First-principles data

We ran HSE06 on Be$_{Mg}$ (2-fold site) in MgB$_{7}$ (space group C2/m) (1 out of 8) and found that its calculated widest gap near the Fermi level is 1.875 eV and its calculated gap between filled and empty levels is 1.875 eV. Measurements on undoped MgB7 (Imma) find a band gap of 1.9 eV (single crystal, UV-vis spectroscopy). When Y$_{4}$AuCu$_{2}$Zn (space group R$\bar{3}$m) is calculated with PET-OMAD-S (machine-learned potential), the bulk modulus is 75 GPa. When the (100) surface of MgZn2Te3 (space group I-4m2) (10.9 Å film) is calculated with r2SCAN+D4, the surface energy is 0.42 J/m2. We ran HSE03 on Mg2FeGa3 (space group P63/mmc) and found that its density of states within about 0.4 eV of the Fermi level is 0.266 states/eV per atom, its spin polarisation near the Fermi level is -9.94 % and its largest spin moment on one atom is 2.599 μB. We ran rigid-ion Morse (force field) on SrSiO$_{3}$ (space group Pna2$_{1}$) and found that its bulk modulus is 44 GPa. When SrSiO3 (Pm-3m) is measured, the bulk modulus is 211 GPa (diamond-anvil cell P-V data). We ran HSE06 on the (311) surface of Au$_{3}$Cu (space group Pm$\bar{3}$m) (7.2 Å thin film) and found that its calculated band gap is 0.00 eV. When bulk Au3Cu (ordered L1_2, Pm-3m) is measured, the band gap is 0 eV (metallic, no gap). We ran HSE06 on the (100) surface of BaY2NiO5 (space group Immm) (3.7 Å film) (remark: not the ground state) and found that its calculated band gap is 3.51 eV. Experimentally, bulk BaY2NiO5 (Immm) has a band gap of 2.3 eV (photoemission and inverse photoemission). When PuCu$_{2}$Si$_{2}$ (space group I4/mmm) is calculated with HSE06 (remark: not the ground state), the calculated band gap is 0.00 eV.